Computed values

Within DFT (PBEsol), a substitutional iron impurity at the nickel site (next to 6 Co and 6 Ni) in IrCo2Ni intermetallic [No. 156] (dopant: Fe, 25%) is found to have a largest spin moment on one atom of 2.396 μB.
Within r2SCAN+rVV10, Sn2CdMnCu4S8 [No. 38] is found to have a largest spin moment on one atom of 4.161 μB and an energy of mixing from Cu2MnSnS4 and Cu2CdSnS4 in the I-42m structure of 1.560 meV/atom.
beta-manganese pyrovanadate [No. 12] was studied in r2SCAN meta-GGA, where its largest spin moment on one atom equals 4.356 μB. Experiment gives Mn2V2O7 (alpha, triclinic, P-1) an ordered moment of 5.19 μB (single crystal, for Mn, 4 K, single-crystal neutron diffraction refinement).
Within HSE06 hybrid DFT, manganese oxide (Mn5O8) [No. 12] is found to have a largest spin moment on one atom of 3.914 μB. Experiment gives it an ordered moment of 2.4 μB (for Mn, 9 K, neutron powder diffraction).
Within RPBE, potassium iron selenide (KFeSe2) [No. 15] is found to have a largest spin moment on one atom of 3.167 μB. In experiments on KFeSe2 (C2/c), the ordered moment is 3 μB (for Fe, moment perpendicular to chain).
Within DFT-LDA, bismuth cobalt aluminum oxide (Bi2CoAlO6) [No. 25] (remark: not the ground state) is found to have a largest spin moment on one atom of 2.859 μB.
lithium vanadium aluminum oxide (Li2VAlO4) [No. 59] was studied in DFT (PBEsol), where its largest spin moment on one atom equals 1.383 μB.
The (100) face of MnFeCo intermetallic [No. 107] (7.0 Å thick film) was studied in DFT (PBEsol) (remark: doubtful), where its largest spin moment on one atom equals 3.676 μB.
a CdCrSTe(11-20) slab [No. 156] (3.8 Å thick film) was studied in DFT (PBE), where its largest spin moment on one atom equals 4.062 μB.
Within r2SCAN meta-GGA, Mn4Al11 intermetallic [No. 2] (remark: doubtful: the moment doesn't fit the electron count, so bands are partly filled on this k-mesh) is found to have a largest spin moment on one atom of 2.668 μB.
Within DFT (PBEsol), manganese nickel fluoride (MnNiF4) [No. 65] is found to have a largest spin moment on one atom of 3.999 μB.
Within DFT-LDA, a sheet of rhombohedral CrCl3 [R-3] (2 layers) is found to have a largest spin moment on one atom of 2.737 μB.